Computed values

Compound & Space group & System & Functional & Remark & Formation energy [eV/atom] & experimental value \\
\hline
BaPd2As2 & C2/m & - & AM05 & doubtful: it includes the strain energy of another functional's geometry & -0.7 & - \\
AlB4P5 & Cm & - & PET-OMat-S (machine-learned potential) & - & -0.3 & - \\
Sn2WSiO8 & R3m & - & DFT-PBEsol & - & -1.8 & - \\
W2Mo2Se3Te5 & P3m1 & - & DFT-r2SCAN & doubtful: it includes the strain energy of another functional's geometry & -0.3 & - \\
Ru3Co & Pmm2 & - & MACE-MPA-0 (machine-learned potential) & - & 0.1 & - \\
In2Ga2N3Sb & Amm2 & - & DFT-PBE & - & 0.3 & - \\
NiPtS2 & P-3m1 & - & RPBE & doubtful: it includes the strain energy of another functional's geometry & 0.0 & - \\
SnSi3C2Ge2 & Pm & - & PET-MAD-S 1.6 (machine-learned potential) & - & 0.3 & - \\
Mg2GeSiO6 & Cc & - & SevenNet-0 (machine-learned potential) & - & -2.5 & - \\
Ba5ZrV4O15 & P1 & - & PBE+U & - & -3.1 & - \\
PTaO4 & Cmcm & - & WC & doubtful: it includes the strain energy of another functional's geometry & -2.2 & - \\
Cd3S2Te & I4/mmm & - & DFT (LDA) & - & -0.4 & - \\
Ge2Y2Te5 & P-3m1 & - & rev-vdW-DF2 & - & -0.8 & - \\
Mo12Pt2AgAl & P2/m & - & MACE-MPA-0 (machine-learned potential) & - & 0.0 & - \\
PtTe2 & P-3m1 & - & MACE-MPA-0 (machine-learned potential) & doubtful: it includes the strain energy of another functional's geometry & -0.4 & formation enthalpy = -81 kJ/mol (powder, 298.15 K, calorimetry) \\
CuTiO2 & R3m & - & DFT-PBEsol & - & -1.8 & - \\
Ag2CoSn & Fm-3m & - & DFT-r2SCAN & doubtful: it includes the strain energy of another functional's geometry & 0.5 & - \\
CuAu-ordered In0.5Ga0.5Sb & P-4m2 & - & PET-MAD-S 1.6 (machine-learned potential) & - & -0.2 & - \\
Sn2PbSi & R3m & - & DFT-PBE & - & 0.2 & - \\
Ba2SrHf3O9 & Cmmm & - & DFT-PBE & doubtful: it includes the strain energy of another functional's geometry & -3.4 & - \\
Ga2AlN3 & P3m1 & P3m1 ordered phase, 17% dissimilar pairs & r2SCAN+D3(BJ) & doubtful: it includes the strain energy of another functional's geometry & -1.1 & - \\
CuAl2B6 & R-3m & - & MACE-MPA-0 (machine-learned potential) & - & 0.1 & - \\
CsSnBrCl2 perovskite & P4/mmm & - & DFT-PBE & - & -1.4 & - \\
Mg2HfSiO6 & R3 & - & RPBE & doubtful: it includes the strain energy of another functional's geometry & -2.6 & - \\